We ran rev-vdW-DF2 on Mg2SbSeI5 (Cm, No. 8) and found that its ρ is 4.74 g/cc and its E_hull (compound itself excluded from the hull) is 27 meV atom⁻¹.
We ran r2SCAN+U on Fe5O5F3 (P1) and found that its calculated minimum direct energy gap is 0.98 eV.
We ran r2SCAN+rVV10 on EuHg2Bi (Fm-3m, No. 225) and found that its largest local moment is 6.89 Bohr magnetons, its μ_0M_s is 0.76 T, its absolute DOS spin polarization at EF is 10 % and its energy by which FM order is favored over the best competing order is 8 meV per magnetic atom.
When Ba2BiInS5 (Cmc21, No. 36) is calculated with DFT-r2SCAN, the heat of formation is -1.5 eV atom⁻¹.
When K2CoF6 (Fm-3m, No. 225) is calculated with DFT-HSE06, the atomic volume is 16 Å³/atom.
We ran HSEsol on Tl2HgSiSe4 (I-42m, No. 121) and found that its magnetization M is 0.0 Bohr magnetons per atom.
When FeCrO4 (Pc, No. 7) is calculated with r2SCAN+U, the largest local moment is 3.86 Bohr magnetons, the μ_0M_s is 0.00 T and the energy by which FM order is favored over the best competing order is -27.3 meV per magnetic atom.
When KCaAs (P-6m2, No. 187) is calculated with DFT-r2SCAN, the calculated Eg is 0.5 eV.
We ran r2SCAN0 on BaF2 (P4/nmm, No. 129) and found that its calculated Eg is 9.6 eV. Experiment gives BaF2 (Fm-3m) a band gap of 10.6 eV.
When AlCrVO7 (P21/c, No. 14) is calculated with DFT-r2SCAN, the calculated Eg is 2.2 eV.
We ran DFT-r2SCAN on CaNiSi5 (P4mm, No. 99) and found that its ρ is 3.49 g/cc, its energy of cohesion is 4.49 eV atom⁻¹ and its electronic DOS g(EF) is 0.19 per eV per atom.
When Li2Fe4O7 (P21) is calculated with r2SCAN+U, the largest local moment is 3.69 Bohr magnetons, the μ_0M_s is 0.00 T and the energy by which FM order is favored over the best competing order is -285 meV per magnetic atom.
When CoCl2 (Pbcn, No. 60) is calculated with DFT-PBE, the atomic volume is 20 Å³/atom. In the lab, CoCl2 (R-3m) shows a volume of 21.09 Å³/atom (diffraction).
We ran DFT-PBEsol on NiHPO4·4H2O (P1, No. 1) and found that its heat of formation is -1.2 eV atom⁻¹.
We ran r2SCAN+rVV10 on Sr3Tc2O5(OH)4 (C2, No. 5) and found that its calculated Eg is 1.6 eV.
We ran r2SCAN+rVV10 on Sr2CuO3 (Immm, No. 71) and found that its largest local moment is 0.45 Bohr magnetons, its μ_0M_s is 0.00 T and its energy by which FM order is favored over the best competing order is -74 meV per magnetic atom. Experimentally, it has an ordered moment of 0.06 μB (orthorhombic chain cuprate, single crystal, for Cu, muon spin rotation and neutron diffraction).
When CsRbO (F-43m, No. 216) is calculated with DFT-HSE06, the calculated Eg is 1.3 eV.
We ran DFT-r2SCAN on Ba4Co2Fe2O11 (R-3m, No. 166) and found that its calculated Eg is 1.1 eV.
We ran DFT-r2SCAN on CaYCo2O6 (Imm2, No. 44) and found that its ρ is 5.62 g/cc, its E_hull (compound itself excluded from the hull) is 79 meV atom⁻¹ and its energy of cohesion is 5.53 eV atom⁻¹.
When LiBe2AlS4 (Pmn21, No. 31) is calculated with DD-r2SCANH, the smallest vertical gap relative to the band gap Eg, both from DD-r2SCANH is 0.21 eV.
When NaCuS (Pnma, No. 62) is calculated with DFT-r2SCAN, the electronic part of the relative permittivity at the r²SCAN level is 4.56.
We ran DFT-PBE on CaCu4P2 (R-3m, No. 166) and found that its heat of formation is -0.4 eV atom⁻¹.
When KCuPd2O4 (P42/mmc, No. 131) is calculated with DFT-r2SCAN, the calculated Eg is 0.0 eV.
When Ta3NiSe (Pmc21) is calculated with r2SCAN+rVV10, the atomic volume is 16 Å³/atom.